Computed values

[PBEsol] L10 NiZn (110), film thickness 5.8 Å: workfunction = 4.63 eV
[EAM (force field)] Mo2W (10-10) [P-3m1, No. 164], film thickness 15.3 Å: surface formation energy = 2.56 J/m²
[r2SCAN] Hf8N5 [P-4m2, No. 115], V_N^0 defect (site 1 of 4), calculated in a cell of 26 atoms: average outward displacement of the defect's nearest neighbors = 0.034 Å, maximum displacement of a host atom from its unrelaxed position = 0.071 Å
[PBE] CrHV (010) [Cm, No. 8], film thickness 5.8 Å (remark: doubtful): slab thickness between the outermost nuclei = 4.166 Å, shortest nearest-neighbor distance = 1.801 Å
[HSE06@PBE] O5Ta2 (010) [Cmmm, No. 65], film thickness 19.5 Å: conduction band minimum below the vacuum level = 3.98 eV [experimental value: O5Ta2 (phase not stated): electron affinity 3.2 eV]
[PBE] Au3KNa2Sb2 [R3m, No. 160]: reciprocal of the direction-averaged inverse hole effective mass = 0.283 m0, ω_max(Γ) of the simulation cell = 198.7 cm⁻¹
[RPBE] HfS2, V_Hf^0 defect in a sheet, 36-atom supercell, Hf-rich conditions (remark: doubtful: it includes the strain energy of another functional's geometry): formation energy E_f = 9.10 eV
[PET-OMat-S (machine-learned potential)] chalcopyrite-type Sb2SnZn (110), film thickness 4.4 Å: surface formation energy = 0.38 J/m²
[r2SCAN] ordered Mg0.75Cd0.25 (0001) [P63/mmc, No. 194], film thickness 10.1 Å: workfunction = 3.89 eV
[PW91] HfO2 [P42/nmc], (100) surface, 5.4 Å film: conduction band minimum below the vacuum level = 2.00 eV [experimental value: HfO2 (phase not stated): electron affinity 2.7 eV]
[WC] PdSSe (100) [Pca21, No. 29], film thickness 11.7 Å: calculated band gap Eg = 0.45 eV [experimental value: bulk PdSSe (PdS2 type): band gap 0.65 eV]
[r2SCAN] ZrTiSi2 [Pmc21], (010) surface, 15.4 Å film: mean density of states in a window of roughly ±0.2 eV centred on EF = 0.596 states/eV per atom
[PBEsol] AuPd [R-3m, No. 166], O_i^0 defect, +0.8% equibiaxial strain in (0001) ∥ cubic {111}, supercell size: 32 atoms: mean density of states in a window of roughly ±0.4 eV centred on EF = 0.636 states/eV per atom
[PBEsol] GeSi7 [Pm]: cell parameter a = 7.743 Å, unit cell dimension b = 3.872 Å, unit-cell parameter c = 10.92 Å
[r2SCAN] 2H-S2Ta, nanosheet, 3 layers thick: workfunction = 6.08 eV [experimental value: S2Ta (P63/mmc): work function 5.6 eV]
[PBE] ordered AgBr0.75Cl0.25 [Pm-3m, No. 221], Pb_Ag defect (next to 6 Br), 1 in every 16 substituted: cell parameter a = 5.898 Å, average distance from the dopant site to its 6 nearest neighbors = 3.051 Å, relative change in mean atomic volume = 5.754 %
[PBE] AuFeSe2 (11-20) [R3m, No. 160], film thickness 6.2 Å (remark: doubtful: the cells may differ in a second way, such as a distortion that only some of them made, so their differences needn't come from the stated change): mean NN distance = 2.395 Å, slab thickness between the outermost nuclei = 4.945 Å, shortest nearest-neighbor distance = 2.337 Å
[WC] PbSSeSn (11-20) [R3m, No. 160], film thickness 8.4 Å: conduction band minimum below the vacuum level = 3.49 eV
[optB88-vdW] MnP-type CrP [Pnma], (100) surface, 10.6 Å film (remark: doubtful): workfunction = 5.01 eV
[PBEsol] BaSr [Pm-3m]: incompressibility = 10 GPa
[PBE] ordered Cd0.5Zn0.5O (11-20) [R3m, No. 160], film thickness 6.7 Å (remark: doubtful: it includes the strain energy of another functional's geometry): surface formation energy = 0.64 J/m²
[PBE] Ge2PbSi (11-20) [R3m, No. 160], film thickness 8.5 Å: surface formation energy = 0.57 J/m²
[PBE] wurtzite InN (11-20) [P63mc, No. 186], film thickness 7.1 Å: conduction band minimum below the vacuum level = 4.81 eV [experimental value: InN (P63mc): electron affinity 5.8 eV (approximate value)]
[PBEsol] wurtzite CdO (11-20), film thickness 5.5 Å: calculated band gap Eg = 0.88 eV [experimental value: bulk CdO (Fm-3m): optical gap 2.5 eV (direct)]
[PBE] HfO4Si [P21, No. 4]: calculated band gap Eg = 4.86 eV [experimental value: HfO4Si (amorphous): band gap 6.0 eV]
[HSE06@PBE] ordered Mg0.5Cd0.5Te [Cm, No. 8]: calculated band gap Eg = 2.10 eV
[rVV10] NbWS3Se [P1], P substituting for Se (next to 2 Nb and 1 W), 1 in 4: substitution energy = 1.34 eV
[mBJ] HSi [P-3m1, No. 164], Sb_Si defect, 1 in every 18 substituted (remark: doubtful): total magnetization of the cell = 0.500 μ_B, largest atomic spin magnetic moment = 0.029 μ_B
[PBE+D3(BJ)] ordered Hf0.5Zr0.5S2 [P-3m1, No. 164], V_S^0 defect (site 4 of 4), calculated in a cell of 36 atoms (remark: doubtful): total magnetization of the cell = 0.105 μ_B, largest atomic spin magnetic moment = 0.016 μ_B
[PBEsol] ordered Ge0.75Si0.25O2 [C2/m, No. 12], H_i^0 defect, 36-atom supercell, elemental reference states (remark: doubtful: the cell isn't fully relaxed): formation energy E_f = 2.12 eV
[MACE-MPA-0 (machine-learned potential)] ordered NiGe0.5Si0.5 [Pmm2, No. 25]: incompressibility = 157 GPa
[PET-OMat-S (machine-learned potential)] GeHfN8Si2Sn2 [Pm, No. 6]: polycrystalline transverse sound velocity = 2.990 km/s, Debye characteristic temperature from elastic data = 415.6 K